Simulation summary

1. La2SiO4Te in Pbcm: r2SCAN shifted to the HSE06 gap long-wavelength limit of the optical refractive index n∞ 2.31, high-frequency dielectric constant 5.34, n at 589 nm 2.44, birefringence in the long-wavelength limit 0.051, refractive-index anisotropy at 589 nm 0.053, Abbe number (νd) 13
2. PbLa2Br2 in P-3m1: r2SCAN+rVV10 shifted to the HSE06 gap long-wavelength limit of the optical refractive index n∞ 3.44, high-frequency dielectric constant 11.9, n at 589 nm 2.79, birefringence in the long-wavelength limit 0.681, refractive-index anisotropy at 589 nm 1.515, threshold energy for direct absorption of 1 per micrometer 0.82 eV
3. orthorhombic Ga2Se3: r2SCAN+rVV10 shifted to the HSE06 gap long-wavelength limit of the optical refractive index n∞ 2.63, high-frequency dielectric constant 6.91, n at 589 nm 2.86, birefringence in the long-wavelength limit 0.080, refractive-index anisotropy at 589 nm 0.078, threshold energy for direct absorption of 1 per micrometer 2.06 eV; vs experimental value: Ga2Se3 (F-43m): refractive index = 2.7 (Wemple-DiDomenico fit to the index from reflectance below the gap); Ga2Se3 (phase not stated): electronic permittivity = 8.9
4. In7GaO12 in C2/c: r2SCAN shifted to the HSE06 gap long-wavelength limit of the optical refractive index n∞ 1.99, high-frequency dielectric constant 3.94, n at 589 nm 2.04, birefringence in the long-wavelength limit 0.001, refractive-index anisotropy at 589 nm 0.002, threshold energy for direct absorption of 1 per micrometer 3.41 eV
5. Li2Sr2Nb4O13 in I4/mmm: r2SCAN shifted to the HSE06 gap long-wavelength limit of the optical refractive index n∞ 2.16, high-frequency dielectric constant 4.65, n at 589 nm 2.23, birefringence in the long-wavelength limit 0.008, refractive-index anisotropy at 589 nm 0.000, Abbe number (νd) 20
6. C18H22NiO14 in P-1: r2SCAN+rVV10 shifted to the HSE06 gap long-wavelength limit of the optical refractive index n∞ 1.73, high-frequency dielectric constant 2.99, n at 589 nm 1.77, birefringence in the long-wavelength limit 0.363, refractive-index anisotropy at 589 nm 0.411, Abbe number (νd) 22
7. MnFeV4O12 in C2: r2SCAN+U shifted to the HSE06 gap long-wavelength limit of the optical refractive index n∞ 2.23, high-frequency dielectric constant 4.96, n at 589 nm 2.46, birefringence in the long-wavelength limit 0.187, refractive-index anisotropy at 589 nm 0.371, threshold energy for direct absorption of 1 per micrometer 1.96 eV
8. Pb2FePaO8 in Cmmm: r2SCAN shifted to the HSE06 gap long-wavelength limit of the optical refractive index n∞ 2.30, high-frequency dielectric constant 5.27, n at 589 nm 2.44, birefringence in the long-wavelength limit 0.147, refractive-index anisotropy at 589 nm 0.207, threshold energy for direct absorption of 1 per micrometer 2.67 eV
9. CoSb(PO4)2 in P-1: r2SCAN+U shifted to the HSE06 gap long-wavelength limit of the optical refractive index n∞ 1.79, high-frequency dielectric constant 3.21, n at 589 nm 1.83, birefringence in the long-wavelength limit 0.046, refractive-index anisotropy at 589 nm 0.050, Abbe number (νd) 32
10. Rb2PdTe2 in Immm: r2SCAN+rVV10 shifted to the HSE06 gap long-wavelength limit of the optical refractive index n∞ 2.58, high-frequency dielectric constant 6.64, n at 589 nm 3.39, birefringence in the long-wavelength limit 0.934, refractive-index anisotropy at 589 nm 2.207, threshold energy for direct absorption of 1 per micrometer 2.19 eV
11. Y2ZnO4 in Fd-3m: r2SCAN shifted to the HSE06 gap long-wavelength limit of the optical refractive index n∞ 1.90, high-frequency dielectric constant 3.62, n at 589 nm 1.94, Abbe number (νd) 36, threshold energy for direct absorption of 1 per micrometer 4.28 eV, calculated onset energy in excess of the band gap Eg 0.03 eV
12. Ba2AgTeO6 in I4/m: r2SCAN shifted to the HSE06 gap long-wavelength limit of the optical refractive index n∞ 2.47, high-frequency dielectric constant 6.10, n at 589 nm 2.53, birefringence in the long-wavelength limit 0.483, refractive-index anisotropy at 589 nm 0.458, threshold energy for direct absorption of 1 per micrometer 1.61 eV
13. Cs3Ag2CdF9 in P-3m1: r2SCAN shifted to the HSE06 gap long-wavelength limit of the optical refractive index n∞ 3.74, high-frequency dielectric constant 14.0, n at 589 nm 0.22, birefringence in the long-wavelength limit 0.958, refractive-index anisotropy at 589 nm 0.304, threshold energy for direct absorption of 1 per micrometer 0.41 eV
14. C18H42B20 in P-1: r2SCAN+rVV10 shifted to the HSE06 gap long-wavelength limit of the optical refractive index n∞ 1.72, high-frequency dielectric constant 2.97, n at 589 nm 1.75, birefringence in the long-wavelength limit 0.145, refractive-index anisotropy at 589 nm 0.163, Abbe number (νd) 40
15. double perovskite NaLa2IrO6: r2SCAN shifted to the HSE06 gap long-wavelength limit of the optical refractive index n∞ 2.37, high-frequency dielectric constant 5.60, n at 589 nm 2.56, birefringence in the long-wavelength limit 0.201, refractive-index anisotropy at 589 nm 0.743, threshold energy for direct absorption of 1 per micrometer 1.69 eV
16. Na3Cr2H9 in P-3m1: r2SCAN shifted to the HSE06 gap long-wavelength limit of the optical refractive index n∞ 1.81, high-frequency dielectric constant 3.29, n at 589 nm 1.86, birefringence in the long-wavelength limit 0.022, refractive-index anisotropy at 589 nm 0.026, Abbe number (νd) 25